Simulation summary

In the lab, unstrained YInO3 (P63cm) shows a band gap of 3.8 eV (powder, diffuse reflectance edge). When orthorhombic perovskite YInO3 (+1.6% biaxial (010) strain at constant perpendicular cell length) is calculated with LDA, the calculated bandgap is 2.45 eV.
When Ni4SnSiO8 (F-43m, No. 216) is calculated with rigid-ion Morse (force field), the B0 is 161 GPa.
When GaAl2P2As (P3m1, No. 156) (at 1.5 GPa) is calculated with PBE0-1/3, the calculated Eg^dir is 3.912 eV.
When Sc2ZrN3 (I4/mmm, No. 139) is calculated with r²SCAN, the mass per unit volume is 5.332 g/cc, the mean nearest-neighbor separation is 2.238 Å, the unit cell dimension a is 3.204 Å, the lattice parameter c is 13.54 Å and the mean Zr-site bond distance (CN = 6) is 2.261 Å.
When Al2BP3 (P3m1, No. 156) ((0001)-plane biaxial strain: -1.5%) is calculated with HSE06, the calculated Eg^dir is 2.270 eV.
When ZrCuAl2 (P4/mmm, No. 123) is calculated with PET-MAD-S 1.6 (machine-learned potential) (remark: without LO-TO splitting), the highest phonon wavenumber at q = 0 (without LO–TO splitting) is 353 cm-1.
When Sc2TiB6 (P6/mmm, No. 191) is calculated with PBEsol, the single-crystal elastic constant C33 is 407.8 GPa, the single-crystal elastic constant C44 is 223.6 GPa, the Poisson's ratio from the Hill-averaged bulk and shear moduli is 0.115, the longitudinal sound speed in the polycrystalline material is 11.40 km/s, the aggregate shear-wave velocity VS is 7.521 km/s and the elastic Debye temperature θD is 1165 K.
We ran rMS-RPBEl on Fr2RhF5 (P4/mmm, No. 123) and found that its maximum spin magnetic moment on a single atom is 0.000 μB.